Simulation summary

When the (120) surface of MgRuN2 (Pna21) is calculated with r2SCAN meta-GGA, the surface energy is 1.0 J/m^2. Experimentally, MnTe (F-43m) has a Young's modulus of 34 GPa (film, nanoindentation on the). We ran r2SCAN+rVV10 on MnTe (manganese(II) telluride) (P4/nmm, no. 129) and found that its modulus of rigidity (G) is 14 GPa and its Young's modulus (Y) is 33 GPa.